Within PET-OMat-S (machine-learned potential), TaV2Ru in F-43m is found to have a cell volume per atom of 15 Å³ per atom.
As measured, PtS2 (P-3m1) has a volume of 18.26 Å³/atom (diffraction). PtS2 in R-3m, No. 166 was studied in GFN1-xTB (tight binding) (remark: doubtful: it relaxed to a cell whose proportions differ from the given one's by over 8%), where its cell volume per atom equals 17 Å³ per atom.
SrGaPO in P3m1, No. 156 was studied in MACE-MPA-0 (machine-learned potential), where its cell volume per atom equals 20 Å³ per atom.
Within HSE06, PtCuAl4 in R-3m, No. 166 is found to have a cell volume per atom of 17 Å³ per atom.
CsSr2SbO in P4/mmm, No. 123 was studied in HSE06, where its cell volume per atom equals 30 Å³ per atom.
TaCo in Cmcm, No. 63 was studied in r²SCAN, where its cell volume per atom equals 14 Å³ per atom.
Within PET-OMat-S (machine-learned potential), MnAlSn in Pnma, No. 62 is found to have a cell volume per atom of 16 Å³ per atom.
Within PBEsol, Rb2CdBr4 in I4/mmm, No. 139 is found to have a cell volume per atom of 36 Å³ per atom.